{"formula": "K4RuO4", "sg": "C2/m", "xc": "MACE-MPA-0 (machine-learned potential)", "shear modulus (Hill average) [GPa]": 14.39, "Young's modulus (Hill average) [GPa]": 37.41, "Poisson's ratio (Hill average)": 0.300, "longitudinal speed of sound in a polycrystal [km/s]": 4.107, "transverse speed of sound in a polycrystal [km/s]": 2.197, "elastic Debye temperature [K]": 269.6}
{"formula": "PtSrF₆", "sg": "Fm-3m", "xc": "HSE06", "remark": "doubtful", "hole mass (harmonic mean over directions) [m_e]": 6.004}
{"formula": "2H-MoTe2", "sg": "P63/mmc", "case": "+0.75% biaxial strain in the (11-20) plane", "xc": "r2SCAN+rVV10", "lattice constant a [Å]": 3.560, "lattice constant c [Å]": 14.29, "density [g/cm³]": 7.474, "mean distance to the nearest neighbour [Å]": 2.721, "shortest distance from Mo to its first shell of neighbours [Å]": 2.721, "longest distance from Mo to its first shell of neighbours [Å]": 2.728, "experimental value": "unstrained MoTe2 (2H, P63/mmc): a = 3.518, c = 13.974 Å (literature diffraction data); unstrained MoTe2 (hexagonal, P63/mmc): density = 7.7 g/cm³ (298 K)"}
{"formula": "Ni₄La₂P₃", "sg": "I-4m2", "xc": "HSE06", "density of states within about 0.2 eV of the Fermi level [states/eV per atom]": 0.198, "shear modulus (Hill average) [GPa]": 68.34, "Young's modulus (Hill average) [GPa]": 175.4, "elastic constant C11 [GPa]": 240.3, "elastic constant C12 [GPa]": 80.67, "elastic constant C13 [GPa]": 85.19}
{"formula": "Ga₂In₅Sb₇", "sg": "R3m", "xc": "AM05", "calculated band gap [eV]": 0.00}
{"formula": "IrHgF₆", "sg": "R-3", "xc": "r²SCAN", "lattice constant a [Å]": 5.164, "lattice constant c [Å]": 14.85, "density [g/cm³]": 7.362, "mean distance to the nearest neighbour [Å]": 1.987}
{"formula": "Cu₃AgCo₂", "sg": "P4/mmm", "case": "at the lattice parameters of Pt₂AgCu₃", "xc": "r2SCAN+rVV10", "calculated band gap [eV]": 0.00}
{"formula": "CoZnRbH₆", "sg": "P312", "xc": "SevenNet-0+D3(BJ) (machine-learned potential)", "remark": "doubtful: it relaxed to a cell whose proportions differ from the given one's by over 8%; without LO-TO splitting", "top optical phonon [cm⁻¹]": 1602}